First-principles data

| formula | symmetry | case | method | result | experiment |
|---|---|---|---|---|---|
| AlBa4O8Sb | Cmmm | at 600 K | r2SCAN meta-GGA | percentage ratio of third-order to harmonic forces under classical thermal sampling 22; percent 4-phonon contribution to τ⁻¹ of heat-carrying phonons 13; wave-like tunneling share of κL in percent 20 | - |
| Gd4O4Se4Ti | C2/m | - | r2SCAN meta-GGA | calculated E_gap 0.73 eV | band gap = 0.38 eV (polycrystal, transport gap) |